perturbation theory (r2SCAN) gives Bi2MgTe4 (R-3m) a high-frequency dielectric constant used as input to AMSET of 15.9.

r²SCAN gives the (10-1) surface of Zr2Ni2P3 (C2/m) (no spin) an E_surf of 1.09 J/m^2.

r2SCAN+rVV10 gives Ba2ZrS4 (I4/mmm) a volume of 27.7 Å^3/atom.

Meep, on r2SCAN+U with the gap of HSE06 predicts that Ni37O40 (I4/mmm) (gap: HSE06, wavelength: 365, period: 100, width: 30, height: 150) has a wire-grid polarizer extinction ratio at 365 nm of 5.6 dB and a wire-grid polarizer transmittance at 365 nm of 85 %.

r2SCAN+rVV10 gives the (011) surface of GaPSe2S2 (P222) (remark: may be polar) an E_surf of 0.38 J/m^2.

Boltzmann equation in the hybrid HSE06 predicts that strontium dialuminate (SrAl4O7) (C2/c) (temperature: 300) has an average lattice thermal conductivity at room temperature from the Boltzmann transport equation (HSE06) of 8.20 W/m·K, a smallest eigenvalue of κ_lat (HSE06, phonon BTE, T = 300 K) of 6.92 W/m·K, a highest-to-lowest directional ratio of lattice thermal conductivity κl at room temperature obtained by solving the BTE with HSE06 of 1.52, a mode-averaged relative phonon linewidth ⟨Γ/ω⟩ (HSE06 + BTE, 300 K) of 1.15 % and a ratio of coherences' conductivity κC to total lattice thermal conductivity at room temperature (Boltzmann equation, HSE06) of 6.99 %.

Measurements on Bi4O7 (P-1) find a band gap of 1.82 eV (powder, UV-vis diffuse reflectance). HSE predicts that Bi4O7 (P-1) has a calculated lowest direct bandgap of 2.32 eV.

HSE predicts that kesterite Cu2ZnGeS4 (I-4) (remark: without LO-TO splitting) has a maximum zone-center phonon frequency (no LO-TO splitting) of 383 1/cm.